Simulation summary

YB$_{6}$ (yttrium hexaboride) (space group #221) / r2SCAN0 / volume: 9.7 Å³ per atom
V (space group Im-3m) / r2SCAN+D4 / volume: 13.2 Å³ per atom [experiment: volume 13.89 Å³/atom (diffraction)]
Li$_{2}$O (lithia) (space group #225) / DFT (PBE) / volume: 8.3 Å³ per atom [experiment: volume 8.23 Å³/atom (diffraction)]
half-Heusler hafnium nickel stannide / B3LYP / volume: 19.3 Å³ per atom [experiment: volume 18.77 Å³/atom (diffraction)]
titanite-type CaSi2O5 (space group C2/c) / vdW-DF3-opt2 / volume: 10.1 Å³ per atom [experiment: volume 10.00 Å³/atom (diffraction)]
berthierite (FeS$_{4}$Sb$_{2}$) / vdW-DF3-opt2 / volume: 19.6 Å³ per atom [experiment: volume 21.65 Å³/atom (diffraction)]
cervantite (antimony(III,V) oxide) / DFT (PBE) / volume: 13.7 Å³ per atom [experiment: volume 12.90 Å³/atom (diffraction)]
CsCuZrS3 (space group Cmcm) / vdW-DF-cx / volume: 23.1 Å³ per atom
Mn-Ga compound MnGa$_{4}$ (space group #229) / r2SCAN+D3 / volume: 17.0 Å³ per atom
Ba3Dy2P4S16 (space group Pbcn) / optB88-vdW / volume: 24.9 Å³ per atom [experiment: volume 24.72 Å³/atom (293 K, diffraction)]
defect chalcopyrite mercury selenogallate (space group #82) / LAK / volume: 27.5 Å³ per atom
AlB2-type TaB2 (space group P6/mmm) / HSE06 hybrid DFT / volume: 9.1 Å³ per atom [experiment: volume 8.98 Å³/atom (diffraction)]
K$_{2}$B$_{4}$O$_{7}$ (dipotassium tetraborate) (space group #2) / optB88-vdW / volume: 11.9 Å³ per atom [experiment: volume 11.92 Å³/atom (diffraction)]
B2 LaMg / PBE0 / volume: 31.5 Å³ per atom [experiment: volume 31.29 Å³/atom (diffraction)]
stannite Cu2CdSnSe4 (space group I-42m) / HSE06+D3 / volume: 23.7 Å³ per atom [experiment: volume 24.26 Å³/atom (diffraction)]
holmium ferrite perovskite / PBE+U / volume: 11.5 Å³ per atom [experiment: volume 11.22 Å³/atom (diffraction)]